Sr4HfP4 (P-43n)
functional: r2SCAN+rVV10
calculated min. direct gap (incl. SOC): 1.84 eV

C4H7BrINS2 (Cc)
functional: r2SCAN+rVV10
calculated min. direct gap (incl. SOC): 2.60 eV

TlTiWO5F (#46)
functional: DFT-r2SCAN
calculated min. direct gap (incl. SOC): 3.40 eV

C11H14N2O3Pt (#2)
functional: r2SCAN+rVV10
calculated min. direct gap (incl. SOC): 1.58 eV

Tl3NpO6 (#225)
functional: DFT-r2SCAN
calculated min. direct gap (incl. SOC): 0.21 eV

CsAcSnS4 (#11)
functional: r2SCAN+rVV10
calculated min. direct gap (incl. SOC): 2.81 eV

Pd2SI2 (#141)
functional: r2SCAN+rVV10
calculated min. direct gap (incl. SOC): 1.14 eV

TlAgZrTe3 (#11)
functional: r2SCAN+rVV10
calculated min. direct gap (incl. SOC): 0.40 eV

LaSbO4 (#14)
functional: DFT-r2SCAN
calculated min. direct gap (incl. SOC): 3.10 eV

K2UTeO7 (#14)
functional: DFT-r2SCAN
calculated min. direct gap (incl. SOC): 2.10 eV

Bi2MgO5 (#14)
functional: DFT-r2SCAN
calculated min. direct gap (incl. SOC): 1.48 eV

Ba3Sr4Sn4 (Immm)
functional: DFT-r2SCAN
calculated min. direct gap (incl. SOC): 0.34 eV

PbSn3Cl8 (#221)
functional: r2SCAN+rVV10
calculated min. direct gap (incl. SOC): 3.23 eV

Rb2PbGeI6 (#225)
functional: r2SCAN+rVV10
calculated min. direct gap (incl. SOC): 0.18 eV

Li2RaMg(PO4)2 (#147)
functional: DFT-r2SCAN
calculated min. direct gap (incl. SOC): 6.18 eV

Bi3SBr7 (P3m1)
functional: r2SCAN+rVV10
calculated min. direct gap (incl. SOC): 1.92 eV

SnNTe (#14)
functional: r2SCAN+rVV10
calculated min. direct gap (incl. SOC): 0.57 eV

CsCaYI6 (#163)
functional: r2SCAN+rVV10
calculated min. direct gap (incl. SOC): 3.70 eV

KAcSeS (R3m)
functional: r2SCAN+rVV10
calculated min. direct gap (incl. SOC): 3.01 eV

AgTaTeO6 (#163)
functional: DFT-r2SCAN
calculated min. direct gap (incl. SOC): 1.18 eV

CdGa2TeO6 (#15)
functional: DFT-r2SCAN
calculated min. direct gap (incl. SOC): 3.23 eV

vacancy-ordered double perovskite Cs2PtI6
functional: r2SCAN+rVV10
calculated min. direct gap (incl. SOC): 0.65 eV
expt.: band gap = 1.3 eV (powder, experimental gap)

HgIn2HfBr6 (P1)
functional: r2SCAN+rVV10
calculated min. direct gap (incl. SOC): 1.50 eV

Ra2AgIO6 (Fm-3m)
functional: DFT-r2SCAN
calculated min. direct gap (incl. SOC): 0.84 eV